First-principles data

## Ta5Rh (space group Cmmm), +3% uniaxial strain along [100]
HSE results
computed bandgap: 0.00 eV

## α-PbO2-type SnO2, +2.4% uniaxial strain along [001]
TASK results
computed bandgap: 2.82 eV
observed: SnO2 (Pbcn): band gap 3.74 eV (film, optical transmission)

## PdSi (space group Pm-3m), at 3 GPa
PBEsol+DMFT results
computed bandgap: 0.00 eV
observed: PdSi (B31, Pnma) at ambient pressure: band gap 0 eV (a metal, no gap)

## Mg3Gd2Co2 (space group C2/m)
GGA-PBEsol results
computed bandgap: 0.00 eV

## Zr2TiCo2Si3 (space group Cmc21), -1% biaxial strain in the (001) plane
HISS results
computed bandgap: 0.00 eV

## C10H8Br2F2Sb2Pt (space group P-1)
HSE06+D3(BJ) results
computed bandgap: 0.70 eV

## Hg2Sn2TeSSe2 (space group Cm), on the lattice of Pb2Sn2TeSSe2
r²SCAN+rVV10 results
remark: doubtful: the gap is so narrow that the bands may be crossed or inverted
computed bandgap: 0.12 eV

## Mg7SnO8 (space group R-3m)
mBJ results
computed bandgap: 0.24 eV

## HfSnS3Se (space group Cm), -2.4% uniaxial strain along [010], other dimensions held
rev-vdW-DF2 results
computed bandgap: 0.00 eV

## Ba2CuO2F2 (space group I4/mmm), at 2 GPa
PBEsol+DMFT results
computed bandgap: 0.92 eV

## LuSeO3F (space group P-1), -0.5% biaxial strain in the (001) plane
HSE results
computed bandgap: 5.52 eV

## Ru3AlCo3 (space group R3m), -3.6% uniaxial strain along [0001]
PBEsol+DMFT results
remark: not the ground state
computed bandgap: 0.00 eV

## InGaSe2 (space group P3m1)
PBEsol+D3(BJ) results
computed bandgap: 0.44 eV

## MnCu4S5 (space group I-4), +1% biaxial strain in the (001) plane
HSE results
computed bandgap: 0.00 eV

## In4GaPAs4 (space group Imm2)
PBE0 results
computed bandgap: 1.11 eV

## Ag5Te2Cl (space group C2/m)
HSE results
computed bandgap: 2.19 eV